DFT results

Formula & Space group & Case & Theory & Result & experimental value \\
\hline
alumotantite (aluminum tantalate) & - & - & r²SCAN & lattice constant a 4.473 Å; b-axis length 11.29 Å; c lattice constant 4.759 Å & a = 4.473, b = 11.308, c = 4.775 Å (diffraction, on the paper's own axes) \\
C$_3$Ge$_3$NbSi$_5$ & P3m1 & - & GGA-PBE & lattice constant a 3.469 Å; c lattice constant 18.39 Å & - \\
Ba$_3$O$_9$Ti$_2$Zr & Cmm2 & - & GGA-PBEsol & lattice constant a 5.684 Å; b-axis length 17.06 Å; c lattice constant 4.141 Å & - \\
zinc-blende GaSb & F-43m & P substituting for Sb, 1 in 16 & GGA-PBEsol & lattice constant a 6.068 Å; average bond length at the dopant site (4 nearest neighbors) 2.414 Å; volumetric strain based on volume per atom -2.196 % & - \\
AlB$_3$P$_2$Sb$_2$ & Cmm2 & Ge$_{B}$ (next to 2 P and 2 Sb), 1 in every 12 substituted & r²SCAN & lattice constant a 7.388 Å; b-axis length 7.358 Å; c lattice constant 5.183 Å; average bond length at the dopant site (4 nearest neighbors) 2.543 Å; volumetric strain based on volume per atom 3.264 % & - \\
CeLaO$_2$Te & I4mm & - & GGA-PBE & lattice constant a 4.096 Å; c lattice constant 13.09 Å; crystal density 6.636 g cm⁻³; average distance from each atom to its closest neighbor 2.603 Å; shortest interatomic contact 2.359 Å & - \\
dolomite-type MgCdC2O6 & R-3 & B substituting for C, 1 in 8 & GGA-PBE & lattice constant a 4.848 Å; c lattice constant 15.91 Å; average bond length at the dopant site (3 nearest neighbors) 1.372 Å; volumetric strain based on volume per atom 0.438 % & - \\
germanium (Ge) & P-3m1 & Sn$_{Ge}$, 1 in every 36 substituted & GGA-PBEsol & lattice constant a 4.033 Å; c lattice constant 6.628 Å; average bond length at the dopant site (4 nearest neighbors) 2.599 Å; volumetric strain based on volume per atom 1.177 % & - \\
CdMgO$_3$Zn & P3m1 & Cu$_{Mg}$, doped at 1 in 4, biaxially strained by -1% in the (0001) plane & GGA-PBEsol & lattice constant a 3.068 Å; c lattice constant 7.770 Å; average bond length at the dopant site (6 nearest neighbors) 2.135 Å; volumetric strain based on volume per atom 0.100 % & - \\
AsGe$_2$SbTe$_5$ & P3m1 & - & rev-vdW-DF2 & lattice constant a 4.213 Å; c lattice constant 16.88 Å & - \\
P-gold(I) bromide & - & Cd$_{Au}$, biaxial ε$_∥$ = +1.2% on (001), 6.25% Cd & PBE+D3(BJ) & lattice constant a 4.256 Å; c lattice constant 12.34 Å; average bond length at the dopant site (2 nearest neighbors) 2.877 Å; volumetric strain based on volume per atom 1.538 % & - \\
Al$_3$SiSnY$_2$ & Cm & - & GGA-PBEsol & lattice constant a 10.40 Å; b-axis length 4.104 Å; c lattice constant 6.793 Å & - \\
silver copper sulfide (AgCuS) & Pnma & - & GGA-PBE & lattice constant a 8.340 Å; b-axis length 4.024 Å; c lattice constant 6.642 Å & - \\
CoPdSi & P-62m & As substituting for Si (next to 6 Co and 3 Pd), 1 in 9 & GGA-PBEsol & lattice constant a 5.982 Å; c lattice constant 3.578 Å; average bond length at the dopant site (9 nearest neighbors) 2.390 Å; volumetric strain based on volume per atom 0.752 % & - \\
molybdenum disulfide (MoS$_2$) & - & W$_{Mo}$ in a sheet, 1 in every 12 substituted & GGA-PBEsol & lattice constant a 3.142 Å; thickness t measured between outermost atomic centres 3.120 Å; average bond length at the dopant site (6 nearest neighbors) 2.392 Å; change in the in-plane area per atom 0.043 % & - \\
LaCeCl$_{6}$ & No. 174 & - & GGA-PBEsol & lattice constant a 7.436 Å; c lattice constant 4.242 Å & - \\
ClCsITl & P4mm & - & GGA-PBE & lattice constant a 4.973 Å; c lattice constant 7.797 Å & - \\
ordered In$_{0.5}$Ga$_{0.5}$Se & P3m1 & Pb$_{Ga}$ (site 2 of 2), 1 in every 8 substituted & PBE+D3(BJ) & lattice constant a 3.946 Å; c lattice constant 16.26 Å; average bond length at the dopant site (4 nearest neighbors) 2.845 Å; volumetric strain based on volume per atom 2.478 % & - \\
HfN$_2$OZr & Cm & - & r²SCAN & lattice constant a 13.69 Å; b-axis length 3.265 Å; c lattice constant 8.175 Å & - \\
scandium tantalate (ScTaO$_4$) & Pc & - & r²SCAN & lattice constant a 5.038 Å; b-axis length 5.082 Å; c lattice constant 5.183 Å; β (conventional cell) 99.04 degrees & - \\
Hf$_2$S$_6$Zr & P-3m1 & I$_{S}$ (site 1 of 3), 1 in every 24 substituted & PBE+D3(BJ) & lattice constant a 3.614 Å; c lattice constant 17.55 Å; average bond length at the dopant site (3 nearest neighbors) 2.924 Å; volumetric strain based on volume per atom 1.973 % & - \\
Cu$_2$S$_2$Se$_2$SnZn & Fmm2 & - & GGA-PBEsol & lattice constant a 7.753 Å; b-axis length 7.836 Å; c lattice constant 11.07 Å & - \\
ordered Hf$_{0.25}$Zr$_{0.75}$O$_2$ & I-42m & Ta$_{Zr}$ (site 1 of 2), 1 in every 12 substituted & r²SCAN & lattice constant a 5.083 Å; c lattice constant 10.42 Å; average bond length at the dopant site (4 nearest neighbors) 1.999 Å; volumetric strain based on volume per atom -0.258 % & - \\
2H-MoSe2 & P63/mmc & under +3% of biaxial strain in the (0001) plane & PBE+D3(BJ) & lattice constant a 3.377 Å; c lattice constant 12.57 Å & unstrained MoSe2 (hexagonal, P63/mmc): a = 3.29, c = 12.8 Å \\